{"formula": "K2HfSeS2", "sg": "#63", "xc": "r²SCAN+rVV10", "calculated minimum direct band gap [eV]": 1.85, "calculated energy gap including spin-orbit interaction [eV]": 1.85}
{"formula": "AuZr4S8", "sg": "#216", "xc": "DFT-r2SCAN", "DOS at the Fermi level [per eV per atom]": 0.31}
{"formula": "CsRb2Sn2F7", "sg": "#12", "xc": "DFT-r2SCAN", "occupation n_5p per Cs atom": 5.9, "centre of gravity of the occupied Cs 5p states with respect to the top of the valence band [eV]": -7.80, "occupation n_4p per Rb atom": 6.0, "centre of gravity of the occupied Rb 4p states with respect to the top of the valence band [eV]": -10.41, "occupation n_5s per Sn atom": 1.6, "centre of gravity of the occupied Sn 5s states with respect to the top of the valence band [eV]": -3.65}
{"formula": "Li4Sr3Sb4", "sg": "#71", "xc": "r²SCAN+rVV10", "C44 [GPa]": 23.7, "C55 [GPa]": 30.3, "C66 [GPa]": 38.7}
{"formula": "MgZrAgSn", "sg": "#47", "xc": "DFT-r2SCAN", "average Mg Bader charge [e]": 1.50, "average Zr Bader charge [e]": 1.08, "average Ag Bader charge [e]": -1.25, "average Sn Bader charge [e]": -1.33}
{"formula": "Ni2TiGe", "sg": "#225", "xc": "DFT-r2SCAN", "real part of the dielectric function at 633 nm": 18, "ε2 at 633 nm": 15}
{"formula": "BaSr2In4", "sg": "#71", "xc": "DFT-r2SCAN", "imaginary part of the interband dielectric function at 3 eV": 7.3, "imaginary part of the interband dielectric function at 5 eV": 4.7}
{"formula": "SrB2O4", "sg": "Pbcn", "xc": "DFT-r2SCAN", "volume [Å³/atom]": 12.3, "measured": "volume = 12.26 Å³/atom (293 K, diffraction)"}
{"formula": "ordered Ni3Sn0.25Ge0.75", "sg": "#123", "xc": "DFT-r2SCAN", "magnetisation μ0M [T]": 0.036, "electron spin polarisation at εF [%]": -45}
{"formula": "C12H9Cl2N3O4", "sg": "#2", "xc": "DFT-HSE06", "calculated energy gap [eV]": 4.00}
{"formula": "FeCo6Ni5", "sg": "#71", "xc": "DFT-r2SCAN", "resistivity × MFP, worst axis [×10⁻¹⁶ Ω m²]": 8.70, "spin polarization of the current [%]": 74}
{"formula": "PtInF6", "sg": "#12", "xc": "DFT-HSE06", "size of the largest magnetic moment inside any platinum atomic sphere [μB]": 0.57}
{"formula": "K4P21I", "sg": "Cmcm", "xc": "r²SCAN+rVV10", "formation energy per atom [eV atom⁻¹]": -0.35}
{"formula": "MnGe", "sg": "P6/mmm", "xc": "DFT-r2SCAN", "magnetisation μ0M [T]": 0.85, "electron spin polarisation at εF [%]": -27, "measured": "MnGe (cubic B20 (FeSi type), P213): saturation moment per atom = 1 μB (ceramic, high-field magnetisation)"}
{"formula": "Ca2IrAgC", "sg": "#123", "xc": "DFT-r2SCAN", "occupation n_5d per Ir atom": 7.9, "Ir 5d-band center vs. EF (occupied states) [eV]": -2.68, "occupation n_4d per Ag atom": 9.9, "Ag 4d-band center vs. EF (occupied states) [eV]": -4.73, "occupation n_2p per C atom": 3.6, "C 2p-band center vs. EF (occupied states) [eV]": -3.46}
{"formula": "Na5Ca2Al(PO4)4", "sg": "#9", "xc": "DFT-r2SCAN", "formation energy per atom [eV atom⁻¹]": -2.74}